Q: What does HSE06 give for L12 Ru₃Nb (space group Pm3̄m) (-2.4% biaxial strain parallel to (111), zero out-of-plane strain) (remark: without LO-TO splitting)?
A: The top zone-centre optical mode is 243 1/cm.

Task: estimate the r2SCAN result for GaAgCsFrCl₆ (space group F4̄3m) (remark: without LO-TO splitting).
Answer: top zone-centre optical mode 278 1/cm

Task: estimate the PBEsol result for TiAg₂BaF₈ (space group P2/m) (8 GPa) (remark: without LO-TO splitting).
Answer: top zone-centre optical mode 601 1/cm

Q: What does HISS give for K2Li2SeTe (space group P4mm) (+2.4% uniaxial strain along [110]) (remark: without LO-TO splitting)?
A: The top zone-centre optical mode is 349 1/cm.

Q: What does r2SCAN give for CaNa₂GeCl₆ (space group R3) (-0.75% (0001) biaxial strain) (remark: without LO-TO splitting)?
A: The top zone-centre optical mode is 242 1/cm.

Task: estimate the LDA result for Rb3AuI2 (space group Immm) (remark: without LO-TO splitting).
Answer: top zone-centre optical mode 100 1/cm

Q: What does PBEsol give for ordered Mg₀.₅Zn₀.₅Se (space group R3m) (remark: without LO-TO splitting)?
A: The top zone-centre optical mode is 293 1/cm.

Task: estimate the PET-OMat-S (machine-learned potential) result for V₂ZrCN₂ (space group Imm2) (remark: without LO-TO splitting).
Answer: top zone-centre optical mode 652 1/cm

Q: What does PBEsol give for Al₂Ga₃InSb₆ (space group Pmm2) (remark: without LO-TO splitting)?
A: The top zone-centre optical mode is 321 1/cm.

Q: What does CHGNet 0.3.0 (machine-learned potential) give for Sn₂CuNiCo (space group P3m1) (+2% biaxial strain parallel to (112̄0), zero out-of-plane strain) (remark: without LO-TO splitting)?
A: The top zone-centre optical mode is 182 1/cm.

Task: estimate the PBEsol result for InAl₂Y₆Li₃ (space group Immm) (remark: without LO-TO splitting).
Answer: top zone-centre optical mode 326 1/cm

Q: What does r2SCAN give for Hg₄Cd₂STe₅ (space group P3m1) (+1% uniaxial strain parallel to [11̄00]) (remark: without LO-TO splitting)?
A: The top zone-centre optical mode is 262 1/cm.

Task: estimate the r2SCAN result for NiCrSe₂ (space group P3̄1m) (at the lattice parameters of TiCrSe₂) (remark: doubtful; without LO-TO splitting).
Answer: top zone-centre optical mode 205 1/cm

Task: estimate the r2SCAN result for CdO (space group Fm3̄m) (-1.5% (110) biaxial strain) (remark: without LO-TO splitting).
Answer: top zone-centre optical mode 305 1/cm
Measurements on unstrained CdO (rocksalt, Fm-3m) find a highest zone-centre phonon of 262 cm⁻¹ (infrared measurements).

Q: What does PET-OMat-S (machine-learned potential) give for ZnMo₂Ti₃ (space group P4/mmm) (remark: without LO-TO splitting)?
A: The top zone-centre optical mode is 278 1/cm.

Task: estimate the MACE-MPA-0 (machine-learned potential) result for Cu₃Ba₂O₅ (space group Cmmm) (remark: without LO-TO splitting).
Answer: top zone-centre optical mode 515 1/cm